First-principles data

BaSrPdAg [Amm2], +2% biaxial strain in the (001) plane, other dimensions held / PET-OMat-S (machine-learned potential) / strain energy per atom 4.799 meV/atom / mean in-plane stress σ∥ (positive = tensile) 1.148 GPa
Cd5OTe4 [I-4m2, tetragonal] / DFT-r2SCAN / lowest optical phonon frequency at Γ (imaginary shown as negative) 23.31 cm⁻¹ / κl,avg (300 K) 1.328 W/m·K / κL perpendicular to c at 300 K 1.592 W/m·K / mean κ_lat of the monoisotopic crystal at T = 300 K 1.336 W/m·K
LaYSb2B2N2 [P4mm, tetragonal] / PET-OMat-S (machine-learned potential) / E_f -0.4 eV atom⁻¹
Ba2NF [R-3m, rhombohedral] / PET-OMAD-S (machine-learned potential) / lowest optical phonon frequency at Γ (imaginary shown as negative) 48.24 cm⁻¹
AlGaSe5 [I-4, tetragonal] / r2SCAN+D3(BJ)-ATM / lowest optical phonon frequency at Γ (imaginary shown as negative) 93.12 cm⁻¹ / ⟨ε∞⟩ 8.996 / direction-averaged n(0) 2.999 / Δn (ne − no) -0.670
LiFeF4 [I-4, tetragonal] / DFT-HSE06 / lowest optical phonon frequency at Γ (imaginary shown as negative) 22.01 cm⁻¹
Ge3Si7 [Imm2, orthorhombic], uniaxially strained by +1% along [010] / DFT-HSE06 / computed direct band gap 0.936 eV / strain energy per atom 1.062 meV/atom / σ (uniaxial, tension positive) 1.621 GPa
KNa2As [Fm-3m, cubic] / DFT-PBEsol / incompressibility 23 GPa
Ca2H2O2ClBr [P3m1], on the lattice of Pb2H2O2ClBr / DFT-r2SCAN (remark: without LO-TO splitting) / maximum zone-center phonon frequency (no LO-TO splitting) 3744 cm⁻¹
SnAsS3 [R-3] / optB88-vdW / elastic modulus C33 28.04 GPa / elastic modulus C44 11.81 GPa / frequency of the highest optical mode at Γ in the computed cell 359.7 cm⁻¹ / Poisson's ratio (Voigt–Reuss–Hill average) 0.365
YAlC [Cmcm, orthorhombic] / PET-OMat-S (machine-learned potential) (remark: without LO-TO splitting) / maximum zone-center phonon frequency (no LO-TO splitting) 580 cm⁻¹
A15 V3Au, (001)-plane biaxial strain: +2.4%, cell clamped out of plane / DFT-r2SCAN (remark: without LO-TO splitting) / maximum zone-center phonon frequency (no LO-TO splitting) 231 cm⁻¹
Ga3AlP2As2 [Fmm2] / DD-RSH-CAM / computed direct band gap 2.095 eV
TaV5W2 [I4/mmm] / HISS / computed E_gap 0.0 eV
MgAg2SnS4 [P-42m], -1% biaxial strain in the (001) plane / DFT-r2SCAN / strain energy per atom 0.766 meV/atom / mean in-plane stress σ∥ (positive = tensile) -0.517 GPa
Na2SrSiO4 [I-42m, tetragonal] / MGGAC / electron effective mass 0.46 m_e
TaTiNbAu [P4mm] / AM05 (remark: doubtful: it includes the strain energy of another functional's geometry) / E_f -0.2 eV atom⁻¹
Sc4SSe3Te2 [R3m, rhombohedral] / HSE06+D3(BJ) / computed E_gap 1.0 eV
Ti3CuZn2 [P4/mmm] / DFT-PBEsol / volume 14 Å³/atom
LaPbSbO6 [P312], at 5 GPa / BLYP (remark: without LO-TO splitting) / maximum zone-center phonon frequency (no LO-TO splitting) 623 cm⁻¹
AlPO4 [P2_1, monoclinic], biaxial ε∥ = -1.2%, (001) plane / SOGGA / volume 15 Å³/atom; vs lab value: unstrained AlPO4 (P3121): volume = 12.86 Å³/atom (diffraction)
NbPtCu4 [F-43m, cubic], biaxial ε∥ = -0.8%, (110) plane / DFT-r2SCAN / volume 13 Å³/atom
Al3As2Sb [P3m1, trigonal] / DFT (LDA) (remark: doubtful: it includes the strain energy of another functional's geometry) / E_f -0.3 eV atom⁻¹
Sn4SiGe5 [R3m, rhombohedral], at a pressure of 0.5 GPa / DFT-PBEsol / volume 27 Å³/atom
ScPt2Ag [I4/mmm, tetragonal] / HSE12s / computed E_gap 0.0 eV
HfAu4Ga [Cmmm, orthorhombic] / rMS-RPBEl / electronic density of states near the Fermi level (within about 0.2 eV) 0.226 states/eV per atom
ZrNbCN [P2_1/m, monoclinic] / DFT-PBEsol / incompressibility 283 GPa
Ag3NbS2Se2 [Cmm2, orthorhombic] / DFT-PBEsol / E_f -0.4 eV atom⁻¹
KPS [P2_1/m, monoclinic] / optPBE-vdW / electron effective mass 0.40 m_e
Ga2Se2Te [I4_1md, tetragonal], biaxial ε∥ = +3%, (100) plane / DFT (LDA) / volume 29 Å³/atom; vs lab value: unstrained Ga2Se2Te (I41md): volume = 28.26 Å³/atom (diffraction)
BaCuAlSi2 [I-4m2] / DFT-PBEsol / incompressibility 79 GPa
In3GaSeS3 [Pm, monoclinic] / DFT-r2SCAN (remark: without LO-TO splitting) / maximum zone-center phonon frequency (no LO-TO splitting) 344 cm⁻¹